- CsPbSbBr₆ (space group P312): MACE-MPA-0 (machine-learned potential) Voigt–Reuss–Hill shear modulus 2.45 GPa, VRH-averaged elastic modulus E 6.63 GPa, elastic constant C11 12.95 GPa, elastic constant C12 8.29 GPa, elastic constant C13 5.20 GPa, elastic constant C33 8.60 GPa
- HfNi₅Al₄ (space group P4/mmm): MACE-MPA-0 (machine-learned potential) Voigt–Reuss–Hill shear modulus 66.28 GPa, VRH-averaged elastic modulus E 175.0 GPa, elastic constant C11 203.8 GPa, elastic constant C12 139.2 GPa, elastic constant C13 135.7 GPa, elastic constant C33 232.7 GPa
- PtTeO3 (space group P21/m): rVV10 Voigt–Reuss–Hill shear modulus 18.57 GPa, VRH-averaged elastic modulus E 48.87 GPa, maximum zone-centre phonon frequency ω_max of the modelled cell 651.3 cm^-1, polycrystalline Poisson's ratio ν (Hill average) 0.316
- thortveitite (Sc2Si2O7) (space group C2/m): PET-OMAD-S (machine-learned potential) Voigt–Reuss–Hill shear modulus 69.75 GPa, VRH-averaged elastic modulus E 183.3 GPa, polycrystalline Poisson's ratio ν (Hill average) 0.314, longitudinal sound velocity v_l (polycrystalline) 8.704 km s⁻¹, polycrystalline transverse sound velocity 4.533 km s⁻¹, Θ_D (elastic) 669.5 K; vs experiment: Young's modulus = 229 GPa (beta (type C), ceramic, 300 K, nanoindentation)
- CaHfN2 (space group R-3m): PBEsol Voigt–Reuss–Hill shear modulus 140.5 GPa, VRH-averaged elastic modulus E 335.5 GPa, elastic constant C11 396.3 GPa, elastic constant C12 88.17 GPa, elastic constant C13 78.38 GPa
- Al₂Si₂O₇ (space group C2/m): MACE-MPA-0 (machine-learned potential) Voigt–Reuss–Hill shear modulus 61.88 GPa, VRH-averaged elastic modulus E 165.7 GPa, maximum zone-centre phonon frequency ω_max of the modelled cell 1221 cm^-1, polycrystalline Poisson's ratio ν (Hill average) 0.339, longitudinal sound velocity v_l (polycrystalline) 8.740 km s⁻¹, polycrystalline transverse sound velocity 4.314 km s⁻¹
- ordered Ga₀.₂₅Al₀.₇₅As₀.₇₅Sb₀.₂₅ (space group Amm2): PBEsol Voigt–Reuss–Hill shear modulus 36.33 GPa, VRH-averaged elastic modulus E 91.80 GPa, polycrystalline Poisson's ratio ν (Hill average) 0.264, estimated Vickers hardness (empirical correlation) 5.485 GPa, longitudinal sound velocity v_l (polycrystalline) 5.166 km s⁻¹, polycrystalline transverse sound velocity 2.927 km s⁻¹
- ordered Mg₂Sn₀.₅Si₀.₅O₄ (space group I4̄): PBEsol Voigt–Reuss–Hill shear modulus 30.57 GPa, VRH-averaged elastic modulus E 83.47 GPa, elastic constant C11 121.2 GPa, elastic constant C12 97.05 GPa, elastic constant C13 87.46 GPa
- TiGeSi2O8 (space group Immm): SevenNet-l3i5 (machine-learned potential) Voigt–Reuss–Hill shear modulus 143.1 GPa, VRH-averaged elastic modulus E 356.2 GPa, maximum zone-centre phonon frequency ω_max of the modelled cell 860.6 cm^-1, enthalpy of mixing ΔH_mix from the Cmmm end members GeSiO₄ and TiSiO₄ 20.37 meV atom⁻¹, polycrystalline Poisson's ratio ν (Hill average) 0.245, longitudinal sound velocity v_l (polycrystalline) 9.527 km s⁻¹
- Ba6BiSb2Br3 (space group C2/m): SevenNet-0 (machine-learned potential) Voigt–Reuss–Hill shear modulus 16.12 GPa, VRH-averaged elastic modulus E 42.65 GPa, maximum zone-centre phonon frequency ω_max of the modelled cell 135.6 cm^-1, enthalpy of mixing ΔH_mix from the R3̄m end members Ba₂SbBr and Ba₂BiBr 0.154 meV atom⁻¹, polycrystalline Poisson's ratio ν (Hill average) 0.323, longitudinal sound velocity v_l (polycrystalline) 3.515 km s⁻¹
- SrAg2GaGe (space group Imm2): PET-OMat-S (machine-learned potential) Voigt–Reuss–Hill shear modulus 17.77 GPa, VRH-averaged elastic modulus E 47.92 GPa, polycrystalline Poisson's ratio ν (Hill average) 0.348, longitudinal sound velocity v_l (polycrystalline) 3.408 km s⁻¹, polycrystalline transverse sound velocity 1.645 km s⁻¹, Θ_D (elastic) 194.9 K
- GeHfO₄ (space group Cmmm): SevenNet-0 (machine-learned potential) Voigt–Reuss–Hill shear modulus 106.2 GPa, VRH-averaged elastic modulus E 271.9 GPa, polycrystalline Poisson's ratio ν (Hill average) 0.281, longitudinal sound velocity v_l (polycrystalline) 6.686 km s⁻¹, polycrystalline transverse sound velocity 3.693 km s⁻¹, Θ_D (elastic) 547.5 K